First-principles data

[SevenNet-l3i5 (machine-learned potential)] BaAl2SnO6 (P4/mmm, #123): volume per atom = 11.2 Å3/atom
[MACE-MPA-0 (machine-learned potential)] ordered Sn0.25Si0.25Ge0.5 (R3m, #160), under biaxial strain of +1.6% in the (0001) plane: volume per atom = 25.8 Å3/atom
[DFT (PBEsol)] AsB3O6 (C2): average electron effective mass = 1.38 m_e
[DFT-LDA] ordered Cd0.75Hg0.25Se0.5Te0.5 (Pmm2, #25), under biaxial strain of -2% in the (001) plane: volume per atom = 30.0 Å3/atom
[PET-OMAD-S (machine-learned potential)] Zr2Cd (I4/mmm, #139): lowest zone-center optical phonon frequency (negative if imaginary) = 97.89 1/cm
[MACE-MPA-0 (machine-learned potential)] FePtNi2 (P2/m), +0.75% biaxial strain in the (010) plane: volume per atom = 12.7 Å3/atom
[Stillinger-Weber (force field)] ordered CdS0.5Se0.5 (P3m1, #156), P3m1 ordered phase, 50% dissimilar pairs: energy relative to the P3m1 ordering with 33% unlike pairs = 0.002 meV atom⁻¹
[DFT (PBE)] LaLuO3 (P3m1, #156), [0001], [1-100] shear strain component = +2.25%: computed band gap = 4.19 eV; vs expt.: unstrained LaLuO3 (perovskite, Pnma): optical gap 5.6 eV
[DFT (PBE)] HfTa3C4 (Pm-3m, #221), under biaxial strain of +2% in the (111) plane: unit-cell edge length a = 4.554 Å, crystal density = 13.54 g/cc, average nearest-neighbour interatomic distance = 2.277 Å, min. Hf–1NN distance = 2.277 Å, maximum distance from Hf to its first-shell neighbors = 2.277 Å, out-of-plane strain ε⊥ for the (111) orientation = -1.330 %
[DFT (PBEsol)] orthorhombic Co2P, under biaxial strain of +2.4% in the (100) plane: strain energy = 11.28 meV atom⁻¹, avg. in-plane stress (+ = tension) = 6.874 GPa
[DFT (PBEsol)] Cr3MnSe4 (P2/m, #10), uniaxial strain ε = +2.4% along [100]: maximum distance from Se to its first-shell neighbors = 2.580 Å, ⟨ε⊥⟩ = -0.908 %
[DFT (PBEsol)] BaMnSb2 (I4/mmm, #139) (remark: not the ground state): spin polarisation near the Fermi level = -7.29 %, max. atomic spin moment ms = 3.405 μB; vs expt.: ordered moment 3.95 μB (for Mn, at 4 K, by neutron diffraction, on a single crystal)
[PET-OMat-S (machine-learned potential)] WMo2N3 (P63/mmc, #194): lowest zone-center optical phonon frequency (negative if imaginary) = 73.57 1/cm
[HSE06@PBE] Mg3CdZn2O6 (P3m1, #156), under 2.5 GPa: computed smallest direct gap = 3.334 eV
[r2SCAN+D3(BJ)] PI3 (R-3, #148), under 2 GPa: average electron effective mass = 0.51 m_e
[DFT (PBE)] Sr2SiCO6 (R32), on the lattice of Ca2SiCO6: computed band gap = 3.86 eV
[r2SCAN meta-GGA] AuFeHf2F11 (C2/m, #12): max. atomic spin moment ms = 3.740 μB
[PBE+D3(BJ)] trigonal Se (P3121, #152): relative energy vs. the P3221 polymorph = 0.00 meV atom⁻¹
[DFT-LDA] B2 NiMn, under biaxial strain of +1% in the (001) plane: computed band gap = 0.00 eV; vs expt.: unstrained NiMn (L1_0, P4/mmm): band gap 0 eV (a metal, no gap)
[DFT (PBE)] YbNi2SiGe (I4mm, #107), [100], [001] shear strain component = +6.75% (remark: 4f levels left out): computed band gap = 0.00 eV
[DFT (PBE)] MoGeSi (I4mm) (remark: doubtful: it includes the strain energy of another functional's geometry): E_form = -0.28 eV per atom
[r2SCAN meta-GGA] Sr3Hf2NbO9 (P4/mmm, #123): crystal density = 6.960 g/cc, average nearest-neighbour interatomic distance = 2.206 Å, unit-cell edge length a = 4.080 Å, cell length c = 12.28 Å, mean distance d_avg of the 6 nearest atoms from the Nb site = 2.034 Å
[r2SCAN meta-GGA] GeSe2 (I-42d, #122): computed smallest direct gap = 2.053 eV; vs expt.: GeSe2 (P21/c): band gap 2.74 eV (at an unstated temperature)
[r2SCAN+D3(BJ)] Si5C3 (R3m, #160): density of states within about 0.2 eV of the Fermi energy = 0.265 states/eV per atom
[WC] SnZnSeTe (P3m1, #156): E_form = -0.22 eV per atom
[GW (G0W0 from PBE)] CaTiO3 (P4mm, #99), using the PbTiO3 cell parameters: computed band gap = 4.38 eV; vs expt.: unstrained CaTiO3 (Pnma): band gap 3.2 eV (powder, 295 K, UV-vis absorption)
[DFT (PBEsol)] SrTaTe3 (P63/mmc, #194): E_form = -0.68 eV per atom
[SCAN] Hf4ZrNbN6 (P3m1, #156), (0001) in-plane biaxial strain of +3%, no out-of-plane cell relaxation: density of states within about 0.4 eV of the Fermi energy = 0.326 states/eV per atom
[DFT (PBE)] MnSbO3 (C2/c), no spin: volume per atom = 11.4 Å3/atom
[DFT (PBEsol)] MnCuAlSn (P4mm, #99), (001) in-plane biaxial strain of +3.6%, no out-of-plane cell relaxation: net magnetization = 0.00 μ_B/atom
[PW91] Sr2ZrSnO6 (P4/m, #83): mh* (harmonic average over directions) = 1.176 m_e
[DFT (PBE)] TiO2 (P3221, #154), under biaxial strain of +0.8% in the (0001) plane (remark: without LO-TO splitting): ω_max(Γ) = 947 1/cm; vs expt.: unstrained TiO2 (rutile, P42/mnm): highest zone-centre phonon 826 cm⁻¹ (single crystal, B2g mode)